Computed values

formula & space group & case & observed & method & remark & result \\
\hline
Hg2SO4 & P2/c & -3% biaxial strain in the (001) plane & unstrained Hg2SO4 (P2/c): volume 16.59 Å³/atom (295 K, diffraction) & PET-OMat-S+D3(BJ) (machine-learned potential) & - & atomic volume 17.1 Å3/atom \\
B2 TiCu & - & relaxed from P4/mmm & - & PBEsol & - & magnetization M 0.00 Bohr magnetons per atom \\
cubic FeCo$_{2}$Si & Fm$\bar{3}$m, No. 225 & under biaxial strain of +1% in the (001) plane & - & PBEsol & - & atomic volume 10.8 Å3/atom \\
SnO2 & P42/nmc & - & SnO2 (P42/mnm): static permittivity 9 (ceramic) & revPBE & doubtful & ε(0) 74.4 \\